Ba2SrMgSi2 (space group Pmc21) | evGW@r2SCAN | calculated band gap 0.26 eV
CrB-type niobium monoboride (100) surface, thickness t = 4.9 Å | DFT-HSE06 | WF 3.84 eV [experimental value: NbB (Cmcm): work function 3.61 eV (298 K)]
MnP-type nickel monogermanide (010) surface, thickness t = 6.9 Å | DFT-r2SCAN | mean distance to the closest neighbouring atom 2.312 Å | film thickness measured between the outermost atomic centers 5.117 Å | shortest interatomic distance 2.300 Å
Al4PAs3 (space group Pm, No. 6), neutral Al on the P site, 32-atom host supercell | DFT-r2SCAN | net spin magnetisation per cell 1.996 μ_B | largest local spin magnetic moment μ_spin 0.168 μ_B
3R-gallium(II) selenide, Pb atom occupying a Ga lattice site (site 2 of 2), 1 out of 14 | r2SCAN-L (remark: doubtful: it includes the strain energy of another functional's geometry) | substitution energy E_sub 1.74 eV
In4Ag3Ba (space group P4/mmm, No. 123), Al atom occupying an In lattice site, 25% Al-doped | PBEsol+D3(BJ) | near-Fermi-level density of states (DOS, window half-width ≈ 0.4 eV) 0.444 states/eV per atom
CrRbS2O8 (space group P-3, No. 147), P atom occupying an O lattice site (4-fold site), 1 out of 24 | DFT-HSE06 | calculated HOMO-LUMO energy gap ΔEHL 1.240 eV | largest local spin magnetic moment μ_spin 2.857 μ_B
Mo2SeS3 (space group Pm) | r2SCAN+rVV10 | calculated Eg^dir 1.705 eV
FeLiSi2O6 (space group C2/c, No. 15) | DFT-PBEsol (remark: not the ground state) | largest local spin magnetic moment μ_spin 3.885 μ_B
majindeite (Mo3Mg2O8), vanadium atom occupying a Mo lattice site, 1 out of 6 | DFT-PBEsol (remark: doubtful: the cells may differ in a second way, such as a distortion that only some of them made, so their differences needn't come from the stated change) | substitution energy E_sub -1.35 eV
magnesium heptaboride (space group C2/m, No. 12), Pb atom occupying a B lattice site (site 2 of 5), 1 out of 56 | DFT-r2SCAN | calculated maximum gap around the Fermi energy 1.308 eV | calculated HOMO-LUMO energy gap ΔEHL 0.000 eV [experimental value: undoped MgB7 (Imma): band gap 1.9 eV (single crystal, UV-vis spectroscopy)]
GaMg2 (10-10) surface (space group R32, No. 155), thickness t = 7.7 Å | MACE-MPA-0 (machine-learned potential) | surface energy σ 0.63 J m-2
AuBa2Se (001) surface (space group Pmmn, No. 59), thickness t = 9.4 Å | DFT-HSE06 | WF 2.25 eV
Al2Ga3PSb4 (11-20) surface (space group R3m, No. 160), thickness t = 4.2 Å | DFT-HSE06 | calculated band gap 1.95 eV
PtPdAgAl (space group P4mm), Cd substituting for Al, 1 in 8 | MS-PBEl (remark: doubtful: it includes the strain energy of another functional's geometry) | substitution energy E_sub 2.50 eV
PdHfGe (space group P31m, No. 157) | DFT-HSE06 | near-Fermi-level density of states (DOS, window half-width ≈ 0.4 eV) 0.236 states/eV per atom